Calculated properties

## SnC2N2S2 (P-1, triclinic)
rVV10 results
theoretical widest band gap in the vicinity of the Fermi level: 2.350 eV
theoretical gap between the highest occupied and lowest unoccupied levels: 2.350 eV
measured: optical gap = 3.37 eV (powder, diffuse reflectance)

## Ba2VN3 (Cmce, orthorhombic), germanium incorporated on the nitrogen sublattice (site 2 of 3), 1 out of 12
RS-DDH results
theoretical widest band gap in the vicinity of the Fermi level: 0.663 eV
theoretical gap between the highest occupied and lowest unoccupied levels: 0.000 eV
total magnetization of the cell: 1 μB
maximum atom-resolved spin moment: 0.285 μB

## Zn2SiO4 (I-42d)
DD-PBE0 results
theoretical widest band gap in the vicinity of the Fermi level: 6.069 eV
theoretical gap between the highest occupied and lowest unoccupied levels: 6.069 eV
measured: Zn2SiO4 (willemite, R-3): band gap = 5.4 eV

## ZnO (P3m1)
rev-vdW-DF2 results
theoretical widest band gap in the vicinity of the Fermi level: 0.757 eV
theoretical gap between the highest occupied and lowest unoccupied levels: 0.757 eV
measured: ZnO (phase not stated): band gap = 3.2 eV (probably optical gap)

## Rb3BAs2 (C2/c, monoclinic)
HSE06 results
theoretical widest band gap in the vicinity of the Fermi level: 1.973 eV
theoretical gap between the highest occupied and lowest unoccupied levels: 1.973 eV

## Al2BPAs2 (P3m1, trigonal)
HSE06 results
theoretical widest band gap in the vicinity of the Fermi level: 1.146 eV
theoretical gap between the highest occupied and lowest unoccupied levels: 1.146 eV

## Cs3GeF7 (P4/mbm), neutral Cs vacancy (10-fold site), 44-atom cell
DD-RSH-CAM results
theoretical widest band gap in the vicinity of the Fermi level: 6.941 eV
theoretical gap between the highest occupied and lowest unoccupied levels: 2.446 eV
total magnetization of the cell: 1 μB
maximum atom-resolved spin moment: 0.474 μB

## Cu2InGaO4 (Imm2, orthorhombic), tin incorporated on the indium sublattice, 1 out of 4
r²SCAN+rVV10 results
theoretical widest band gap in the vicinity of the Fermi level: 0.460 eV
theoretical gap between the highest occupied and lowest unoccupied levels: 0.000 eV

## HgZn2S3 (Pmm2, orthorhombic)
HSE12 results
theoretical widest band gap in the vicinity of the Fermi level: 2.261 eV
theoretical gap between the highest occupied and lowest unoccupied levels: 2.261 eV

## RbBr2Cl (P-1), Se substituting for Br (4-fold site), 1 in 12
HSE06 results
remark: doubtful
theoretical widest band gap in the vicinity of the Fermi level: 1.782 eV

## post-titanite CaGe2O5
PBE0 results
theoretical widest band gap in the vicinity of the Fermi level: 5.638 eV
theoretical gap between the highest occupied and lowest unoccupied levels: 5.638 eV

## Cu2CdGeTe4 (I-42m)
MS-PBEl results
theoretical widest band gap in the vicinity of the Fermi level: 0.322 eV
theoretical gap between the highest occupied and lowest unoccupied levels: 0.000 eV